DFT results

orthorhombic scandium manganese silicide ScMnSi (No. 62) / r2SCAN meta-GGA / net magnetic moment 1.1 μB/atom
(1 0 0)-oriented tetragonal intermetallic TaCo4Ga3 surface (No. 139), d_slab = 6.1 Å / GGA-PBEsol / net magnetic moment 0.0 μB/atom
(0 1 0)-oriented monoclinic Sc2Fe2CSn2 surface (No. 12), d_slab = 6.7 Å / r2SCAN+rVV10 / net magnetic moment 0.6 μB/atom
tetragonal intermetallic FeNi2 (No. 139) / r2SCAN+rVV10 / net magnetic moment 1.4 μB/atom; vs expt.: FeNi2 (alloy, Fm-3m): saturation moment per atom = 1.444 μB (2 K, SQUID)